Q: What does r2SCAN meta-GGA give for trigonal LiCdBiF6 (P3, #143)?
A: The hole mass (harmonic mean over directions) is 1.675 m_e.

Task: estimate the r2SCAN+D3(BJ) result for rhombohedral carbon dioxide (R-3m, #166) (at p = 1.5 GPa) (remark: without LO-TO splitting).
Answer: top optical phonon 2346 cm⁻¹
Experimentally, CO2 (alpha-CO2 (cubic), Pa-3) has a highest zone-centre phonon of 2344 cm⁻¹ (film, 65 K, infrared transmission spectroscopy).

Q: What does DFT (PBEsol) give for orthorhombic IrRuO4 (Cmmm, #65) (superlattice period 1 + 1)?
A: The electron-phonon coupling constant λ is 0.194 and the electrons' mean free path at 300 K is 12.74 nm.

Task: estimate the r2SCAN meta-GGA result for Na2LiGaI4 (I4/mmm).
Answer: mean electron mass 0.28 electron masses

Task: estimate the vdW-DF-cx result for orthorhombic IrSiGe (Pmn2_1, #31) (remark: doubtful: it includes the strain energy of another functional's geometry).
Answer: energy of mixing from IrGe2 and IrSi2 in the Pnnm structure -9.806 meV/atom

Q: What does DFT-LDA give for tetragonal HfPtO4 (I4_1md, #109)?
A: The mean electron mass is 0.97 electron masses.

Task: estimate the SevenNet-0 (machine-learned potential) result for cubic strontium ferrate(IV) (-3% (110) biaxial strain).
Answer: volume 11.6 Å³ per atom

Q: What does LAK give for InAl4P5 (I-4) (remark: doubtful)?
A: The mean electron mass is 0.36 electron masses.

Q: What does DFT-LDA give for rhombohedral arsenic telluride (-4.5% [0001] uniaxial strain)?
A: The theoretical band gap is 0.00 eV.
Experiment gives unstrained As2Te3 (C2/m) a band gap of 1.0 eV (298 K).

Task: estimate the r2SCAN meta-GGA result for tetragonal HfTi2Ag3 (P4/mmm, #123).
Answer: volume 17.6 Å³ per atom

Q: What does WC give for tetragonal Y2ZrP3 (I4/mmm, #139)?
A: The theoretical band gap is 0.00 eV.

Q: What does mBEEF give for Sn2OF2 (C2/m)?
A: The theoretical smallest direct gap is 2.852 eV.

Task: estimate the HSE06 hybrid DFT result for orthorhombic TiRh2Si (Fmmm, #69).
Answer: volume 13.4 Å³ per atom

Q: What does DD-r2SCANH give for monoclinic TaNO (C2/m, #12) (+2.4% (100) biaxial strain)?
A: The theoretical band gap is 3.27 eV.
Experimentally, unstrained TaNO (C2/m) has a band gap of 2.03 eV (powder, optical).

Task: estimate the r2SCAN meta-GGA result for cubic MgLaScCd (F-43m, #216).
Answer: lattice constant a 7.535 Å, density 4.978 g/cm³, mean distance to the nearest neighbour 3.263 Å, shortest distance from Cd to its first shell of neighbours 3.263 Å and longest distance from Cd to its first shell of neighbours 3.263 Å

Q: What does r2SCAN meta-GGA give for tetragonal LiBaScSb2 (I-4m2, #119)?
A: The volume is 30.4 Å³ per atom.

Q: What does DFT-LDA give for Pb3SeTe2 (C2/c) (remark: doubtful: it includes the strain energy of another functional's geometry)?
A: The energy of formation is -0.37 eV per atom.

Task: estimate the DFT-LDA result for orthorhombic Ba4SbCl5 (Immm, #71).
Answer: hole mass (harmonic mean over directions) 0.561 m_e

Task: estimate the SevenNet-0 (machine-learned potential) result for monoclinic MgHg2Be3S6 (Cm, #8).
Answer: shear modulus (Hill average) 27.42 GPa, Young's modulus (Hill average) 71.86 GPa, highest zone-centre vibration of the computed cell 564.5 cm⁻¹, Poisson's ratio (Hill average) 0.310, longitudinal speed of sound in a polycrystal 4.663 km/s and transverse speed of sound in a polycrystal 2.445 km/s

Task: estimate the r2SCAN+SOC result for CaLaPt4 (F-43m).
Answer: energy of formation -1.08 eV per atom

Q: What does PET-OMat-S (machine-learned potential) give for tetragonal Zr4W (I4/m, #87)?
A: The bulk modulus is 88 GPa.

Q: What does r2SCAN meta-GGA give for orthorhombic NiGe (Pnma) (-3% uniaxial strain along [010])?
A: The longest distance from Ni to its first shell of neighbours is 2.804 Å and the mean transverse strain is 1.253 %.

Q: What does r2SCAN meta-GGA give for trigonal MgCu2Se2 (P-3m1, #164)?
A: The theoretical smallest direct gap is 1.089 eV.

Q: What does HSE06 hybrid DFT give for rhombohedral MgGa2 (R32, #155) (remark: doubtful: it includes the strain energy of another functional's geometry)?
A: The energy of formation is -0.04 eV per atom.
In experiments on MgGa2 (phase not stated), the formation enthalpy is -27.72 kJ/mol (derived from measured fusion and liquid mixing enthalpies, fusion and mixing calorimetry).